First-principles data

compound  symmetry  system  theory  remark  result  experimental value
Ta₉Cu  Cmmm, no. 65  -  DFT-r2SCAN  -  mean atomic volume 17.5 Å^3/atom  -
C₂₄H₁₂B₂N₄S₄  P1̄, no. 2  -  vdW-DF3-opt1  -  mean atomic volume 11.7 Å^3/atom  volume = 12.53 Å³/atom (173 K, diffraction)
Pd₄AuCuSn₂  Pmmm, no. 47  -1.5% biaxial strain in the (001) plane  DFT-r2SCAN  -  minimum optical phonon frequency ω_min at the Γ point (imaginary modes negative) 48.94 cm-1  -
SrCaPd2CuGe3  P1  -1% uniaxial strain along [001]  BLYP  -  density of states within about 0.4 eV of the Fermi energy 0.524 states/eV per atom  -
MnNi₅Ga₄  P4/mmm, no. 123  -  BEEF-vdW  -  E_f -0.32 eV atom⁻¹  -
YFe2Ge2  I4/mmm  -  DFT-PBEsol  doubtful: it relaxed to a cell whose proportions differ from the given one's by over 8%  net magnetic moment μ 0.24 μ_B/atom  -
COTe  R3m, no. 160  +1% uniaxial strain along [11-20]  r2SCAN+D3(BJ)  -  mean atomic volume 27.6 Å^3/atom  -
TiTa₄Co₅  P4/mmm, no. 123  -  DFT-PBEsol  -  mean atomic volume 13.4 Å^3/atom  -
Cs2ScAlC4O12  P-1  -  SevenNet-0 (machine-learned potential)  -  shear modulus (VRH average) 21.70 GPa; E_VRH 56.25 GPa; νH 0.296; longitudinal wave speed cL in a polycrystal 4.810 km/s; polycrystalline transverse sound velocity 2.589 km/s; θD from the mean sound velocity 350.4 K  -
ordered Mg₀.₅Zn₀.₅Se  I4̄2d, no. 122  -  DFT-PBEsol  -  E_f -0.93 eV atom⁻¹  -
Sr2Rh2GeSi  P4mm  -  MS2  -  density of states within about 0.2 eV of the Fermi energy 0.506 states/eV per atom  -
IrCo₂Ni₈  C2/m, no. 12  -2% uniaxial strain along [010]  DFT-PBEsol  -  net magnetic moment μ 0.78 μ_B/atom  -
CoNiV₂As₄  P3̄m1, no. 164  -  SevenNet-l3i5 (machine-learned potential)  -  C44 83.26 GPa; νH 0.359; longitudinal wave speed cL in a polycrystal 5.555 km/s; polycrystalline transverse sound velocity 2.605 km/s; θD from the mean sound velocity 353.7 K  -
AuNi₂InSn₄  P3̄m1, no. 164  +0.5% biaxial strain in the (11-20) plane  r2SCAN+SOC  -  density of states within about 0.2 eV of the Fermi energy 0.405 states/eV per atom  -
Te  P3₁21, no. 152  -  DFT-HSE06  -  mean atomic volume 36.3 Å^3/atom  volume = 33.99 Å³/atom (diffraction)
Ta2RuPt  Cmmm  -  DFT-r2SCAN  -  density of states within about 0.2 eV of the Fermi energy 0.501 states/eV per atom  -